SnSi6C7 (R3m), +2% biaxial strain parallel to (0001), zero out-of-plane strain by DFT (PBEsol) → electron effective mass m* 0.39 mₑ
Be3MgO4 (I-42m) by PBE+D3(BJ) → calculated minimum direct energy gap 5.880 eV
TaNbO5 (Cm), (001)-plane biaxial strain: -2.25% by r2SCAN meta-GGA (remark: doubtful) → E(ε) − E(0) 9.570 meV atom⁻¹
W3Mo2 (C2/m), -0.8% biaxial strain in the (001) plane by DFT (PBEsol) → volume per atom 15.4 Å3/atom
Mg2SnSiN4 (I-42m) by DFT (PBEsol) → volume per atom 12.1 Å3/atom
MoSSe (P3m1) by HSE03 → calculated minimum direct energy gap 1.050 eV
Ga2AlSb3 (I-4m2) by r2SCAN+D3(BJ) → mh* (harmonic average over directions) 0.146 mₑ, shear modulus (VRH average) 34.61 GPa, isotropic Young's modulus in the Voigt–Reuss–Hill (VRH) scheme 86.43 GPa, elastic modulus C11 109.8 GPa, elastic modulus C12 21.27 GPa
ordered GaP0.5As0.5 (P3m1), shear strain of +1.5% between the [11-20] and [1-100] directions by GFN1-xTB (tight binding) → E(ε) − E(0) 0.562 meV atom⁻¹, τ 0.522 GPa
CrNiTe2 (P-3m1), +3% strain along the [11-20] axis, no transverse cell relaxation by DFT (PBEsol) → magnetization M 0.68 μ_B/atom
ordered Sc0.4Ga0.2Al0.4N (R3m) by PET-OMAD-S (machine-learned potential) → volume per atom 12.1 Å3/atom
ZrHf2C2Si (P3m1), (0001)-plane biaxial strain: -2.4% by DFT (PBEsol) → lattice strain perpendicular to the (0001) planes 1.803 %
YScGa2N4 (Cm), under an applied pressure of 3 GPa by HSE06 hybrid DFT → calculated electronic band gap 2.42 eV
ordered Mg0.25Cd0.75S0.5Se0.5 (Cm), (001)-plane biaxial strain: -3% by SevenNet-l3i5+D3(BJ) (machine-learned potential) → volume per atom 25.6 Å3/atom
ordered Cd0.25Zn0.75S (Amm2) by DFT (PBEsol) → lowest optical phonon frequency at Γ (imaginary shown as negative) 20.47 1/cm
Ti3WCo8 (R3m) by revPBE (remark: doubtful: it includes the strain energy of another functional's geometry) → E_f -0.15 eV/atom
MoHfCN (P4/mmm) by MS2 → DOS within ~0.2 eV of EF 0.606 states/eV per atom, average Fermi velocity 5.162 10⁵ m/s
Zn6SSe5 (Cm) by DFT (PBE) → calculated electronic band gap 1.20 eV
ordered AuAl0.5Ga0.5S0.5Se1.5 (P3m1) by PBE+D3(BJ) → density 6.902 g/cm^3, mean nearest-neighbor separation 2.542 Å, a 4.379 Å, length of lattice vector c 11.01 Å, average nearest-neighbor distance at the 4-coordinate Au site 2.547 Å
Cd4SSeTe2 (Pm) by DFT (PBEsol) (remark: doubtful: the gap is so narrow that the bands may be crossed or inverted) → calculated electronic band gap 0.08 eV
ordered WS1.5Se0.5 (P3m1) by PBE0@PBE → calculated electronic band gap 1.93 eV
HfNbO4 (P-4m2) by MACE-MPA-0 (machine-learned potential) → volume per atom 11.1 Å3/atom
WSe2, two-dimensional crystal, -1% in-plane biaxial strain by r2SCAN meta-GGA → electron affinity (EA) 3.50 eV
Cd2BeSSe2 (I-4m2) by SevenNet-l3i5 (machine-learned potential) → volume per atom 24.2 Å3/atom
Na4AuCuP2 (C2/m), +1.5% biaxial strain in the (100) plane by DFT (PBE) → volume per atom 21.3 Å3/atom
Y2Ti2O3S3 (P-4m2) by MACE-MPA-0 (machine-learned potential) → volume per atom 17.8 Å3/atom
ordered Sn0.4Si0.6 (Cm) by DFT (PBEsol) → volume per atom 25.2 Å3/atom
GaIn5N6 (P3m1), +3% biaxial strain parallel to (11-20), zero out-of-plane strain by GFN1-xTB (tight binding) → E(ε) − E(0) 16.16 meV atom⁻¹, average in-plane stress (tensile positive) 4.885 GPa
Ba4GaTaO8 (C2/m), uniaxial strain ε = +3.6% along [100] by RPBE (remark: doubtful) → electron effective mass m* 1.59 mₑ
IrAl (Pm-3m), on the lattice of NiAl by DFT-LDA → mean nearest-neighbor separation 2.457 Å, average nearest-neighbor distance at the 8-coordinate Ir site 2.457 Å
SnGe2O6 (C222), under an applied pressure of 4 GPa by r2SCAN meta-GGA → maximum distance from Sn to its first-shell neighbors 1.916 Å, volume strain εV -5.263 %
K2NiF4-type Sr2SnO4 (I4/mmm), +2% biaxial strain parallel to (001), zero out-of-plane strain by HSE06@PBE → calculated minimum direct energy gap 4.521 eV [measured: unstrained Sr2SnO4 (Cmce): optical gap 4.6 eV (roughly, at an unstated temperature, by optical absorption)]
CsAgFCl (P4/mmm) by DFT (PBEsol) → lowest optical phonon frequency at Γ (imaginary shown as negative) -152.4 1/cm